Computed values

According to DFT (r2SCAN), Sc2SrO4 (Fd-3m) has a volume per atom of 14.2 Å3/atom.
At the DFT (r2SCAN) level, TaRbAs2 (I-42d) shows a volume per atom of 35.6 Å3/atom.
At the PET-OMat-S (machine-learned potential) level, PbAg2O2 (C2/c) ((010) in-plane biaxial strain of +2.4%) shows a volume per atom of 18.8 Å3/atom. Experiment gives unstrained PbAg2O2 (C2/c) a volume of 17.30 Å³/atom (diffraction).
According to LAK, spinel Si3N4 has a volume per atom of 8.3 Å3/atom. In the lab, Si3N4 (P63/m) shows a volume of 10.42 Å³/atom (diffraction).
At the HSE12 level, In2Ag2SeS3 (C2) ((001) in-plane biaxial strain of +1.5%) shows a volume per atom of 25.8 Å3/atom.
According to hybrid DFT (HSE06), AlSc2N3 (I4/mmm) (+2.25% [001] uniaxial strain) has a volume per atom of 10.6 Å3/atom.
According to PET-OMat-S (machine-learned potential), LaYPd2 (Fm-3m) has a volume per atom of 23.5 Å3/atom.
According to hybrid DFT (HSE06), AgIrCaBaN (Imma) ((001) in-plane biaxial strain of -0.5%) has a volume per atom of 22.4 Å3/atom.
At the DFT (r2SCAN) level, Au3Mg2Ca (P4/mmm) shows a volume per atom of 19.5 Å3/atom.
According to HSE06+D3, montroydite (HgO) (Pnma) ((001) in-plane biaxial strain of +2%) has a volume per atom of 17.6 Å3/atom. Experimentally, unstrained HgO (Pnma) has a volume of 16.07 Å³/atom (diffraction).
According to DFT (PBEsol), Ru2Nb2TiN5 (P3m1) has a volume per atom of 10.1 Å3/atom.
According to TM, Al3Ti4 (P6/mmm) has a volume per atom of 16.0 Å3/atom.